Simulation summary

Calculations on Co [I4/mmm] with optB88-vdW yield a volume of 10.9 Å³ per atom. Measurements on Co (Fm-3m) find a volume of 11.13 Å³/atom (291 K, diffraction).
Calculations on Tl$_{3}$AlNi$_{6}$Y$_{2}$ [C2/m, monoclinic] with r2SCAN yield a minimum distance from Tl to its nearest neighbors of 2.578 Å and a longest Tl bond length in the first coordination shell of 2.842 Å.
Calculations on Ca8Zn6CdIn [Cmmm] with PBEsol yield an average DOS within approximately ±0.4 eV of the Fermi level of 0.646 states/eV per atom.
Calculations on ZnSiPAs [Cc, monoclinic] with PBEsol (remark: doubtful) yield a total (electronic + ionic) dielectric constant of 13.5.